First-principles data

MgAg2SiTe4 [I-42m], -1.5% axial strain in the [110] direction by HSE06 → calculated band gap 1.4 eV
Nb2NiAl3 [R-3m] by LDA → density of states within about 0.2 eV of the Fermi level 0.631 states/eV per atom
Rh5Pd [P-3m1] by PBEsol → density 12.57 g/cm³, mean distance to the nearest neighbour 2.660 Å, lattice constant a 2.683 Å, lattice constant c 13.15 Å, mean distance from the Rh site to its 12 nearest neighbours 2.679 Å
In4AlP4Sb [Imm2], under 2 GPa by HSE06 → calculated band gap 1.2 eV
YTiTaO6 [P-31c] by r2SCAN → bulk modulus 169 GPa
Pd8Ag [I4/mmm], +2.4% biaxial strain in the (001) plane by EAM (force field) → volume 15 Å³/atom
Sc4Te3Se [Cmmm], -2.4% uniaxial strain along [100] by PBEsol → density of states within about 0.2 eV of the Fermi level 0.587 states/eV per atom, energy relative to the unstrained cell 2.736 meV/atom, uniaxial stress, positive in tension -1.607 GPa
Mn3Pb [P63/mmc], under 2 GPa by LDA → net moment 2.4 μB/atom
FeCo4Ga3 [Pmmm] by MACE-MPA-0 (machine-learned potential) → volume 12 Å³/atom
Hf2ZrTiN4 [C2/m] by r2SCAN → shortest distance from Ti to its first shell of neighbours 2.229 Å, longest distance from Ti to its first shell of neighbours 2.243 Å
C14H14N4S6 [P-1] by rVV10 → volume 11 Å³/atom
Pb2Si2CGe3 [Cmm2], lattice parameters set to Sn2Si2CGe3 values by PBEsol → calculated band gap 0.0 eV
VGe2 [P6222], +1% biaxial strain parallel to (0001) by LDA → calculated band gap 0.0 eV
SrCuSeF [P4/nmm] by HSE06 → mean electron mass 0.27 m_e
Ge5S2Se2Te [C2/m] by HSE06 → calculated smallest direct gap 0.493 eV
CSe2 [Cmce], under 3 GPa by r²SCAN+D3(BJ) → lattice constant a 5.973 Å, lattice constant b 5.409 Å, lattice constant c 8.649 Å, density 4.040 g/cm³, mean distance to the nearest neighbour 1.690 Å
B1-MoN [Fm-3m] by PBEsol+DMFT → largest lasting moment of a d shell in the paramagnet 0.233 μB, largest instantaneous moment of a d shell 1.725 μB, mass enhancement of the quasiparticles 1.247
Ti4GaAlN2 [P-6m2] by LDA → density of states within about 0.2 eV of the Fermi level 0.434 states/eV per atom
Ba3AlO4F [I4/mcm], lattice parameters set to Sr3AlO4F values by HSE06 → calculated smallest direct gap 5.889 eV
IrAl2BiO8 [Cmmm] by PBEsol → net moment 0.1 μB/atom
AgTlO2 [R-3m], +3.6% biaxial strain parallel to (11-20) by LDA → volume 16 Å³/atom
HCl [Pnma], at 3 GPa by HSEsol → calculated smallest direct gap 7.295 eV, hole mass (harmonic mean over directions) 1.158 m_e
ZrTi3Co2Ge2 [Pm] by r2SCAN → lattice constant a 5.157 Å, lattice constant b 3.706 Å, lattice constant c 6.492 Å, density 6.667 g/cm³, mean distance to the nearest neighbour 2.485 Å, β of the conventional cell 91.43 °
Co3Cu2Ni [C2/m] by SevenNet-0 (machine-learned potential) (remark: without LO-TO splitting) → top optical phonon 266 cm-1
CuClI [P1], ordered, space group P1, 50% unlike pairs by PBEsol → energy of formation -0.4 eV/atom
β-UCdO4, +2.4% axial strain in the [001] direction by PBEsol → lowest optical phonon at the zone centre (negative if imaginary) 87.37 cm⁻¹, mean electronic relative permittivity 5.488, long-wavelength refractive index (mean over directions) 2.343
W6NiGa [Pm-3], +2.4% biaxial strain in the (110) plane by r2SCAN → density 16.55 g/cm³, mean distance to the nearest neighbour 2.550 Å, shortest distance from W to its first shell of neighbours 2.468 Å, longest distance from W to its first shell of neighbours 3.104 Å, strain normal to the (110) plane -1.970 %
RbCrSe2 [R-3m], AFM ↑↓↑↓ by r2SCAN → largest spin moment on one atom 2.879 μB, energy relative to the parallel start 59.77 meV per Cr atom
UNi2Si2 [P4/nmm] by AM05 (remark: not the ground state) → net moment 0.3 μB/atom
LaAu2AlO4 [C2/m] by HSE06 → calculated band gap 2.3 eV
VPO5 [P42/mbc], +2% axial strain in the [001] direction by r2SCAN → lattice constant a 9.012 Å, lattice constant c 8.822 Å, density 3.002 g/cm³, mean distance to the nearest neighbour 1.540 Å, shortest distance from V to its first shell of neighbours 1.560 Å, longest distance from V to its first shell of neighbours 1.560 Å; vs experiment: unstrained VPO5 (P42/mbc): a = 9.055, c = 8.608 Å (powder X-ray diffraction)
Al4SeS3 [P1], on the lattice of Ga4SeS3 by LDA (remark: doubtful) → mean electron mass 0.42 m_e